Calculated properties

Task: estimate the PBEsol result for a slab model of the (10-10) surface of GeTe (≈7 Å thick, Te → S substitution at the outermost Te sites).
Answer: work function φ 4.82 eV

Q: What does rSCAN give for a two-dimensional crystal of ordered SbCl1.5I1.5 (No. 157) (1 ML) (remark: doubtful)?
A: The ionization energy is 7.23 eV.

Q: What does PBEsol give for Br on the Cl site (BrCl) in Sr2CrO4Cl (No. 57) (1 of 4 replaced)?
A: The total spin magnetic moment of the cell is 4 Bohr magnetons and the largest on-site spin moment is 0.700 Bohr magnetons.

Task: estimate the PET-OMAD-S+D3(BJ) (machine-learned potential) result for Bi2InSbTe6 (No. 6).
Answer: compression modulus 46 GPa

Q: What does PBE give for Sc on the Zr site (ScZr) (site 2 of 3) in HfZr3CN3 (No. 160) (1 of 12 replaced)?
A: The electronic DOS in a window of about ±0.4 eV centered on the Fermi energy is 0.288 states/eV per atom.

Task: estimate the PBE result for elpasolite Cs2KScCl6 (No. 225).
Answer: mean atomic volume 33.9 Å^3/atom

Task: estimate the PBE result for a neutral Mo-on-Ti antisite (site 2 of 2) in Ti3MoSi8 (Imm2) (36-atom cell).
Answer: average outward breathing displacement of the defect's nearest neighbours -0.013 Å and maximum host-atom displacement Δr_max 0.195 Å

Task: estimate the optB86b-vdW result for a two-dimensional crystal of ZnGeBr6 (No. 146) (2-layer stack).
Answer: computed smallest direct gap 1.388 eV

Task: estimate the PBE result for a (110)-oriented PbGe surface (No. 216) (11.4 Å thin film) (remark: doubtful).
Answer: electronic DOS in a window of about ±0.2 eV centered on the Fermi energy 0.245 states/eV per atom

Task: estimate the HSE06 result for Al2BAs3 (No. 156).
Answer: computed maximum gap around the Fermi energy 1.183 eV and computed HOMO-LUMO gap 1.183 eV

Q: What does PBEsol give for a (100)-oriented MgGeO3 surface (No. 12) (10.7 Å thin film)?
A: The ionization energy is 6.61 eV.

Q: What does PBE give for Rb2PtC2 (No. 164)?
A: The computed energy gap is 1.08 eV.

Q: What does PBEsol give for Pb on the Cu site (PbCu) in InCu3O2 (No. 166) (with 8.33% lead)?
A: The cell parameter a is 5.957 Å, the c lattice constant is 9.424 Å, the mean dopant–neighbour distance over the 2 closest atoms is 2.474 Å and the relative change in volume per atom is 0.316 %.

Q: What does r2SCAN give for a (11-20)-oriented In2CO surface (No. 156) (3.7 Å thin film)?
A: The computed smallest direct gap is 1.034 eV.

Q: What does PBEsol give for O on the N site (ON) (site 2 of 3) in ordered Sc0.75Al0.25N (No. 47) (+0.75% (100) biaxial strain ({110} of the parent cubic lattice), 1 out of 16 replaced)?
A: The ΔE_sub is -3.09 eV.

Task: estimate the HSE06@PBE result for a (11-20)-oriented ordered Cd0.5Zn0.5Te surface (No. 160) (6.8 Å thin film).
Answer: ionization energy 5.74 eV

Task: estimate the HSE06@PBE result for a (010)-oriented SnGe4Se2Te3 surface (No. 8) (6.2 Å thin film).
Answer: computed energy gap 0.81 eV

Q: What does PBE give for Pt on the Pd site (PtPd) in GdPd2P2 (No. 139) (1 of 10 replaced)?
A: The ΔE_sub is 0.23 eV.

Q: What does PBE give for Te on the S site (TeS) in rock-salt PbS (1 of 16 replaced)?
A: The computed maximum gap around the Fermi energy is 0.420 eV and the computed HOMO-LUMO gap is 0.420 eV.
As measured, undoped PbS (Fm-3m) has a band gap of 0.42 eV (300 K).

Task: estimate the HSE06 result for SnPbGeSiO8 (Pmmm).
Answer: computed energy gap 1.75 eV

Q: What does PBE give for a (101)-oriented In surface (No. 139) (13.8 Å thin film)?
A: The surface energy is 0.32 J/m2.
In the lab, In (I4/mmm) shows a mean surface energy of 0.674 J/m² (high temperature, near melting point).

Q: What does HSEsol give for Ta2Nb4AsP5 (No. 44)?
A: The computed HOMO-LUMO gap is 0.000 eV.

Q: What does PBE give for ScAl3C3 (No. 194)?
A: The cell parameter a is 3.361 Å and the c lattice constant is 16.79 Å.
When it is measured, a = 3.355, c = 16.776 Å.

Q: What does PBE+D4 give for stishovite (SiO2) (P42/mnm)?
A: The mean atomic volume is 7.9 Å^3/atom.
As measured, it has a volume of 7.75 Å³/atom (diffraction).

Task: estimate the r2SCAN result for the (001) surface of PdSe2 (Pa-3) (12.5 Å film).
Answer: electronic DOS in a window of about ±0.2 eV centered on the Fermi energy 0.412 states/eV per atom

Q: What does PBE give for HfSnS4 (Imma) (remark: doubtful: it includes the strain energy of another functional's geometry)?
A: The ΔEf is -0.88 eV/atom.

Q: What does r2SCAN give for a sheet of SnGeBi4Te8 (Cm) (2 layers) (remark: doubtful)?
A: The work function φ is 5.28 eV.

Q: What does LDA give for a two-dimensional crystal of BiSbSe2Te (No. 160) (1 ML) (remark: doubtful)?
A: The CBM depth below vacuum is 5.20 eV.

Q: What does PBEsol give for Ti2P (P31m) (remark: doubtful)?
A: The electronic DOS in a window of about ±0.4 eV centered on the Fermi energy is 0.741 states/eV per atom.

Task: estimate the r²SCAN+D4 result for HgMg4ZnS4Se2 (No. 8) (remark: doubtful: it includes the strain energy of another functional's geometry).
Answer: alloy formation enthalpy from the Cm parent compounds HgZn5S4Se2 and HgMg5S4Se2 12.25 meV per atom

Task: estimate the PBEsol result for a neutral Ge vacancy (site 3 of 7) in Ge7Si3 (R3m) (30-atom cell).
Answer: average outward breathing displacement of the defect's nearest neighbours -0.380 Å and maximum host-atom displacement Δr_max 0.465 Å

Task: estimate the LDA result for Mg4AsBr5 (P-62m).
Answer: computed energy gap 1.74 eV